Computed values

When a (0001) slab of Ca3Mg4Y2 (thickness ≈ 10 Å, indices referred to the ordered cell, Sr substituted for the outermost Ca) is calculated with PBEsol+SOC, the N(E) within ~0.2 eV of E_F is 1.041 states/eV per atom.
When a V_Te⁰ center (site 2 of 2) in La8PtAs3Te4 (R-3m, rhombohedral) (32-atom simulation cell) is calculated with HISS, the N(E) within ~0.4 eV of E_F is 0.562 states/eV per atom.
When Ti6WAl5(010) surface (Cmmm, orthorhombic) (d_slab = 12.3 Å) is calculated with r2SCAN, the N(E) within ~0.2 eV of E_F is 0.990 states/eV per atom.
When SrPdAuSi2(100) surface (I-4m2, tetragonal) (d_slab = 4.3 Å) is calculated with PBEsol (remark: doubtful), the electron work function is 3.75 eV.
When a V_B⁰ center in Ga2Al3BAs6 (Cm, monoclinic) (72-atom simulation cell) is calculated with HSE06, the calculated largest spacing between adjacent energy levels near the Fermi level is 1.172 eV and the calculated HOMO-LUMO gap is 0.000 eV.
We ran HISS on Co3Si (Cmcm) (remark: doubtful: the cells may be in different spin or electronic states, so their differences needn't come from the stated change) and found that its net magnetization is 1.15 μ_B/atom.
When EuCuGa3 (I4mm, tetragonal) is calculated with PBEsol (remark: not the ground state), the lattice constant a is 4.172 angstrom, the c is 10.45 angstrom, the volumetric mass density is 7.756 g cm⁻³, the average nearest-neighbor distance is 2.545 angstrom and the shortest nearest-neighbor distance is 2.366 angstrom. Experimentally, EuCuGa3 (I4mm) has a = 4.259, c = 10.69 Å (293 K, diffraction).
When Co3BSn (Pm-3m, cubic) is calculated with r2SCAN, the average volume per atom is 11.2 Å3/atom.
When a Re_Li center in α-lithium oxide (1 of 32 replaced) is calculated with PBEsol, the lattice constant a is 4.666 angstrom and the per-atom volume change ΔV/V_0 is 5.727 %.
We ran GAM on a Ru_P⁰ center in Ru3P2 (P-3m1, trigonal) (30-atom simulation cell) and found that its N(E) within ~0.4 eV of E_F is 0.621 states/eV per atom.
We ran PBEsol on the (100) surface of Li2EuGeS4 (I-42m) (16.2 Å film) and found that its surface energy per unit area is 0.47 J m⁻².
We ran PBEsol on La5Ir2Zn5 (C2/m, monoclinic) and found that its average volume per atom is 23.8 Å3/atom.